First-principles data

sinoite (Si2N2O), ε_biax = -1.6% in the (100) plane by r²SCAN => cell volume per atom 11.6 A^3/atom [observed: unstrained Si2N2O (Cmc21): volume = 11.70 Å³/atom (diffraction)]
Pt5Au (P4/mmm) by HSE12 => softest optical mode frequency at q = 0 (negative if unstable) 52.26 cm⁻¹
Mg2ScSn (P4/mmm) by SOGGA => softest optical mode frequency at q = 0 (negative if unstable) 145.3 cm⁻¹
Re9C2N (P-62m) by PET-OMAD-S (machine-learned potential) => transverse elastic wave velocity in the polycrystal 3.310 km s⁻¹, Θ_D (elastic) 476.8 K
HfSnGe2O8 (Pmmm) by vdW-DF3-opt1 => calculated band gap E_g 1.34 eV
CsK2BiF6 (R3) by GGA-PBEsol => cell volume per atom 21.2 A^3/atom
Na2CdCl4 (Cmmm) by HISS+SOC => calculated band gap E_g 6.03 eV
fct FePt, uniaxially strained by +3% along [100], zero transverse strain by r²SCAN => density of states N(E) averaged over approximately E_F ± 0.2 eV 0.659 states/eV per atom, Fermi velocity averaged over the Fermi surface 5.002 10⁵ m/s, DOS spin polarization near E_F -59.72 %, max. atomic spin moment m_s 3.338 Bohr magnetons, energy relative to the unstrained structure 14.36 meV atom⁻¹, σ (uniaxial, tension positive) 9.891 GPa [observed: FePt (P4/mmm): ordered moment = 2.8 μB (for Fe, by neutron diffraction, on a bulk sample)]
PdGaO2 (R-3m) by r²SCAN => cell volume per atom 11.3 A^3/atom
Cs2ZrCl6 (P-3m1), [1-100] axis strained uniaxially by +0.5% by HSE => softest optical mode frequency at q = 0 (negative if unstable) 34.88 cm⁻¹
TiIr2Ga (P4/mmm) by r²SCAN => enthalpy of formation -0.76 eV/atom
Y2Sc2AlN5 (R3m), +2% uniaxial strain along [1-100] by GW (G₀W₀@r2SCAN) => calculated direct band gap 1.772 eV
Y5Sc3O4 (C2) by r2SCAN+D3(BJ)-ATM => density of states N(E) averaged over approximately E_F ± 0.4 eV 0.610 states/eV per atom, ΔH_mix relative to Sc2O (I41/amd) and Y2O (I41/amd) 48.63 meV atom⁻¹
CsRbV2N4 (F-43m), [110] axis strained uniaxially by -2% by HSE => softest optical mode frequency at q = 0 (negative if unstable) 59.29 cm⁻¹
Fe2CrCSn (P4/mmm), [001] axis strained uniaxially by -3% by HSE (remark: doubtful) => energy relative to the unstrained structure 7.128 meV atom⁻¹, σ (uniaxial, tension positive) -5.748 GPa
Nb5Mo3 (P4/mmm), ε_biax = -1% in the (100) plane by SevenNet-l3i5 (machine-learned potential) => energy relative to the unstrained structure 2.257 meV atom⁻¹, average in-plane stress (σ_xx + σ_yy)/2 (tensile > 0) -2.066 GPa